| compound | symmetry | system | functional | volume [Å³ per atom] | experiment |
|---|---|---|---|---|---|
| La₂NiAlO₆ | R3̄, #148 | - | r²SCAN+rVV10 | 11.0 | - |
| C₁₄H₈Se₂ | P2₁/c, #14 | +2% (100) biaxial strain | rVV10 | 11.8 | unstrained C14H8Se2 (P21/c): volume 12.07 Å³/atom (298 K, diffraction) |